Simulation summary

Formula & Symmetry & System & measured & Method & Remark & Result \\
\hline
ScFe2 & Fd-3m & - & - & DFT (PBE) & - & formation energy per atom -0.28 eV atom⁻¹ \\
CsCuF$_{4}$ & P4/mbm & - & - & DFT (r2SCAN) & - & computed band gap E$_{g}$ 1.08 eV \\
KAl(SO$_{4}$)$_{2}$ (anhydrous potassium alum) & P$\bar{3}$m1 & compare: structure & KAl(SO4)2 (P321): volume = 12.72 Å³/atom (diffraction) & DFT (PBEsol) & - & GGA-PBEsol atomic volume 13.80 Å3/atom; PBEsol formation energy -1.952 eV atom⁻¹ \\
LuFeCo$_{5}$P$_{4}$ & Amm2 & - & - & DFT (r2SCAN) & - & bulk modulus 213 GPa \\
Mn4Ni2In & P4/mmm & - & - & DFT (r2SCAN) & - & magnetic moment per atom 0.00 μ_B/atom \\
GaNbO$_{4}$ (gallium orthoniobate) & Pnc2 & - & - & hybrid DFT (HSE06) & - & computed direct gap E$_{g}$^dir 4.81 eV \\
CaAu$_{3}$ & Pm$\bar{3}$m & - & - & DFT (PBE) & - & crystallographic density D$_{x}$ 12.89 g cm⁻³; E$_{hull}$ (compound itself excluded from the hull) 92 meV per atom; cohesive energy per atom 3.26 eV atom⁻¹; DOS at the Fermi level 0.42 per eV per atom \\
LaZn$_{2}$Al$_{2}$ (100) & I4/mmm & - & - & DFT (r2SCAN) & - & workfunction 3.93 eV \\
ReAlSi & Fdd2 & - & - & DFT (r2SCAN) & - & formation energy per atom -0.43 eV atom⁻¹ \\
LiScS2 & R-3m & - & - & r2SCAN+rVV10 & - & atomic volume 17.7 Å3/atom \\
TlGa(SO$_{4}$)$_{2}$ & P321 & - & - & DFT (r2SCAN) & - & magnetic moment per atom 0.00 μ_B/atom \\
Ba$_{4}$NiSbO$_{8}$ & Cmmm & - & - & r2SCAN+U & - & magnetic moment per atom 0.00 μ_B/atom \\
Rb$_{2}$AcBr$_{5}$ & Pnma & - & - & HSEsol & - & magnetic moment per atom 0.00 μ_B/atom \\
Cs$_{2}$Zn$_{3}$N$_{2}$S & Pc & - & - & DFT (r2SCAN) & - & atomic volume 25.2 Å3/atom \\
CsH4IF4 & R3 & - & - & DFT (PBE) & - & formation energy per atom -1.57 eV atom⁻¹ \\
FeHf$_{2}$Ta$_{3}$O$_{12}$ & I$\bar{4}$m2 & - & - & DFT (PBE) & - & crystallographic density D$_{x}$ 7.75 g cm⁻³; E$_{hull}$ (compound itself excluded from the hull) 121 meV per atom; cohesive energy per atom 7.17 eV atom⁻¹; DOS at the Fermi level 0.28 per eV per atom \\
BaSi & Cmcm & - & density = 4.433 g/cm³ (X-ray) & DFT (r2SCAN) & - & crystallographic density D$_{x}$ 4.35 g cm⁻³; E$_{hull}$ (compound itself excluded from the hull) -30 meV per atom; cohesive energy per atom 3.88 eV atom⁻¹; DOS at the Fermi level 0.24 per eV per atom \\
SrCa$_{2}$Bi$_{2}$ & P$\bar{3}$m1 & - & - & DFT (PBE) & - & formation energy per atom -0.90 eV atom⁻¹ \\
elpasolite Cs$_{2}$KFeF$_{6}$ & - & - & - & G₀W₀@r2SCAN & - & minimum spin-conserving direct band gap (r2SCAN+G0W0) 8.39 eV; exchange splitting of the conduction band minimum from G0W0 on top of r2SCAN 2.18 eV; fundamental gap from single-shot GW on top of r²SCAN 6.59 eV; energy separation between the spin-up and spin-down valence band maxima in single-shot GW starting from r2SCAN 1.80 eV \\
MnF$_{4}$ (manganese(IV) fluoride) & Cmce & - & - & r2SCAN+rVV10 & - & highest magnetic moment on any atom 2.28 μ_B; saturation magnetization 0.00 T; energy advantage of parallel spin alignment over the best alternative arrangement -10.5 meV per magnetic atom \\
Ti$_{3}$MoAl$_{2}$ (110) & I4/mmm & - & - & DFT (r2SCAN) & - & E$_{surf}$ 2.37 J/m^2 \\
Cr$_{2}$VO$_{7}$ & P1 & - & - & r2SCAN+U & - & formation energy per atom -2.02 eV atom⁻¹ \\
half-Heusler YAuSn & - & - & - & DFT (PBE) & - & formation energy per atom -0.88 eV atom⁻¹ \\
ScPtSn & P$\bar{6}$2m & - & - & the RPA on formation and cohesion (on PBEsol's orbitals) & from white Sn & RPA formation energy -1.09 eV atom⁻¹ \\